DFT results

Ni5B3 (nickel boride) (I4/mcm), (105) face, non-spin-polarized by r2SCAN meta-GGA → surface energy γ 2.38 J m-2
strontium monosilicide (Immm) by r2SCAN+rVV10 → calculated bandgap 0.00 eV
TiV2N (titanium vanadium nitride) (C2221), (041) face by r2SCAN meta-GGA → work function Φ 3.43 eV
SnNbTe6 (tin niobium telluride) (C2/m) by r2SCAN+rVV10 → net magnetic moment μ 0.00 μB per atom
Ge5Se7(201) slab (C2/m) by r2SCAN+rVV10 → work function Φ 5.14 eV
Pr3CuSi2 (praseodymium copper silicide) (Pnma), (101) face by r2SCAN meta-GGA → surface energy γ 0.90 J m-2
chalcopyrite CuInSe2 (I-42d), no spin by r2SCAN+rVV10 → V/N 24.2 Å³ per atom; vs observed: CuInSe2 (I-42d): volume 24.30 Å³/atom (293 K, diffraction)
Zr2Co2Zn (Immm) by BEEF-vdW → formation enthalpy -0.32 eV/atom
half-Heusler SnRhTa(100) slab by r2SCAN meta-GGA → surface energy γ 2.31 J m-2
ZnIn2SnP4 (zinc indium tin phosphide) (I-42m), start: r²SCAN by G0W0 from r2SCAN → smallest direct quasiparticle gap from G0W0 on top of r2SCAN 1.47 eV, ΔE_g (direct minus fundamental, G0W0 from r²SCAN) 0.00 eV
BaRh6B4 (barium rhodium boride) (P6/mmm), (10-10) face by the study of adsorption in the RPA (on RPBE's orbitals and structures) → E_top − E_other for CO (RPA, most favorable other site) 0.10 eV
TbSeO3F (P21/m) by HSE06 hybrid DFT → formation enthalpy -2.48 eV/atom
intermetallic PrRh2Zn4 (P42/mnm), neutral Zn-site vacancy by r2SCAN meta-GGA (remark: 4f moments left out) → net magnetic moment of the vacancy supercell relative to the pristine supercell 0.00 μ_B
SrMg7Zn56O64 (Cm) by HSE06 hybrid DFT → calculated bandgap 2.81 eV
TiNb5C6 (titanium niobium carbide) (C2/m) by r2SCAN meta-GGA → E_ad of H using r²SCAN 0.22 eV, E_ad of Cl using r²SCAN -1.24 eV, E_ads(H) − E_ads(Cl) (r2SCAN) 1.47 eV
ScMg2SbO6 (R3) by HSE06 hybrid DFT → calculated E_g^dir 5.90 eV, density 4.73 g/cm^3, E_compound − E_competing phases -5 meV per atom
Ca2Ge3O8 (C2/m) by r2SCAN+rVV10 → formation enthalpy -2.43 eV/atom
Ba5Sb2O2 (P4/mmm) by r2SCAN meta-GGA → r2SCAN high-frequency relative permittivity 7.43
pyrochlore manganese pyroantimonate by r2SCAN meta-GGA → density 5.89 g/cm^3, E_compound − E_competing phases 87 meV per atom, cohesive energy (E_coh) 4.51 eV/atom
Mg3Se2S (Cc) by r2SCAN+rVV10 → density 2.93 g/cm^3, E_compound − E_competing phases 39 meV per atom, cohesive energy (E_coh) 3.83 eV/atom
intermetallic SrAg4Ga2 (I4/mmm) by r2SCAN+rVV10 → flatness of the crystal's equilibrium form 1, elongation of the Wulff polyhedron 1.17, Wulff shape sphericity Ψ 0.97
Ca2VO3 (calcium vanadium oxide) (P-3m1), neutral O-site vacancy by r2SCAN+U → net magnetic moment of the vacancy supercell relative to the pristine supercell 0.00 μ_B
delafossite copper aluminum oxide (R-3m) by r2SCAN+rVV10 → splitting between the lowest and next conduction bands at the conduction band minimum 4.59 eV, minimum VB1–VB2 splitting over states near the VBM 0.98 eV, m_h* along the lightest direction 1.82 m₀, largest principal effective mass of holes 5.47 m₀, splitting between the spin-up and spin-down valence band maxima 0.00 eV, energy separation between the highest and second-highest valence bands at the VBM k-point 1.23 eV; vs observed: hole mass 0.9 m_e (delafossite 3R, single crystal, in the basal plane, 300 K, ARPES)
Ga2Fe8Sc6B32O (Cm), non-spin-polarized by r2SCAN meta-GGA → V/N 8.6 Å³ per atom
MgRh2Ir (Imm2), (101) surface by the study of adsorption in the RPA (on RPBE's orbitals and structures) → E_top − E_other for CO (RPA, most favorable other site) -0.14 eV
B11 AgZr (P4/nmm) by derived from r2SCAN, and from the RPA on the lowest face (on RPBE's orbitals, with r2SCAN's relaxation) → shear modulus × atomic spacing / surface energy (RPA) 9.1
CuCdAlTe3 (copper cadmium aluminum telluride) (Cm) by r2SCAN+rVV10 → density 5.52 g/cm^3, E_compound − E_competing phases 15 meV per atom, cohesive energy (E_coh) 3.19 eV/atom
Mn4FeGe (manganese iron germanide) (Cm) by r2SCAN meta-GGA → site magnetic moment (max.) 3.56 μ_B, μ_0M 0.00 T, absolute DOS spin polarization at E_F 0.00 %, E(lowest non-FM order) − E(FM) -135 meV per magnetic atom
LiGe3AsTe5(10-14) slab (R3m) by r2SCAN+rVV10 (remark: may be polar) → surface energy γ 0.43 J m-2
TaW3 (Immm), interstitial Co by r2SCAN meta-GGA (remark: with the framework broken) → single-atom cobalt binding energy in the host -6.18 eV
niobium digermanide (P6222) by r2SCAN, quasi-harmonic to first order → r²SCAN orientation-averaged coefficient of linear thermal expansion at 300 K 9.6 ppm/K, average linear thermal expansion coefficient from 300 to 1000 K calculated with r2SCAN 10.1 ppm/K, r2SCAN-calculated mean Grüneisen constant at 300 K 1.78, r2SCAN thermal pressure coefficient at 300 K 4.32 MPa/K
BaCuScSe3 (barium copper scandium selenide) (Cmcm) by r2SCAN+rVV10 → density 5.62 g/cm^3, E_compound − E_competing phases -57 meV per atom, cohesive energy (E_coh) 4.85 eV/atom